| compound | functional | average volume per atom [Å³/atom] | experiment |
|---|---|---|---|
| FeB-type ThSi | r²SCAN | 24.4 | volume = 24.08 Å³/atom (diffraction) |